Calculated properties

Crystal & Symmetry & Case & Theory & Remark & Result & observed \\
\hline
monoclinic La4Ra3O9(101) surface & Cc & - & DFT-r2SCAN & - & surface energy 0.7 J/m^2 & - \\
orthorhombic ReY2C2 & Pnma & - & r2SCAN+rVV10 & - & density 7.82 g/cc; ΔE vs. competing phases -49 meV per atom; atomization energy per atom 6.98 eV atom⁻¹; DOS at the Fermi level 0.38 per eV per atom & - \\
tetragonal ZnHgCa14O16 & P4/mmm & - & DFT-HSE06 & - & atomic volume 14 Å³ per atom & - \\
monoclinic Sc4O(001) surface & P2/m & - & DFT-r2SCAN & - & surface energy 1.3 J/m^2 & - \\
Co7Ni3 & Amm2 & - & DFT-r2SCAN & - & spin polarization of the current (negative for minority spin) 62 %; smallest unscreened plasma frequency for any polarisation direction 6.47 eV; maximum directional plasma frequency ω_p,max 6.69 eV; ρλ figure of merit 7.7 10⁻¹⁶ Ω m²; minimum ρλ over the transport axes 7.1 10⁻¹⁶ Ω m²; resistivity × electron MFP, worst axis 9.1 10⁻¹⁶ Ω m² & - \\
CaB2O4 & Pbcn & compare: structure & RPBE against the same structure relaxed again & - & RPBE energy relative to the lower-energy structure reported for its trial -9 meV per atom & - \\
sulvanite-type Cu3TaS4 & P-43m & (100) surface & DFT-r2SCAN & on (100), next to Cu and S & energy barrier for H2 dissociation from the molecularly adsorbed state (r²SCAN) 1.76 eV; kinetic barrier to dissociative adsorption of H2 gas with the r2SCAN meta-GGA 1.039 eV; energy of dissociatively adsorbed H2 with adjacent fragments, using the r²SCAN functional 0.83 eV; E_TS for H2 dissociation in r2SCAN 1.04 eV & - \\
monoclinic Ir2Y6O & P21/c & - & DFT-r2SCAN & the magnetic order is undecided & maximum atomic magnetic moment μ_max 0.01 μB; magnetisation μ_0M 0.02 T; absolute value of the spin polarization at E_F 2 % & - \\
cubic Si53As & F-43m & - & DFT-HSE06 & - & density 2.39 g/cc; ΔE vs. competing phases 17 meV per atom & - \\
orthorhombic TiGdO3(001) surface & - & - & DFT-r2SCAN & - & surface energy 1.4 J/m^2 & - \\
Ga3AlN4 & Pm & - & the study of doping limits (r2SCAN, against HSE06's band edges) & - & n-type Fermi-level limit below E_C -0.84 eV; p-type dopability limit above the valence band edge 0.29 eV; lower of the n-type and p-type doping limits -0.84 eV & - \\
rhombohedral SnIn3O6 & R-3 & - & DFT-r2SCAN & - & density 6.88 g/cc; ΔE vs. competing phases 107 meV per atom; atomization energy per atom 4.45 eV atom⁻¹; DOS at the Fermi level 0.09 per eV per atom & - \\
α-Bi2Te3 & - & - & DFT-r2SCAN & - & high-frequency dielectric constant 22.88 & electronic permittivity 85 (single crystal, in the basal plane, infrared optics) \\
pyrochlore Ti2Sm2O7 & - & - & DFT-r2SCAN & - & compression modulus 202 GPa & bulk modulus 185.4 GPa (pyrochlore, single crystal, single-crystal high-pressure XRD) \\
rhombohedral Mo7TiCr8F48 & R-3 & - & r2SCAN+U & - & shear modulus μ 31 GPa; Young's modulus E 71 GPa & - \\
orthorhombic Cu7PbSr8F32 & Immm & - & r2SCANh & the magnetic order is undecided & maximum atomic magnetic moment μ_max 0.80 μB; magnetisation μ_0M 0.02 T; energy by which FM order is favored over the best competing order 0.0 meV per magnetic atom & - \\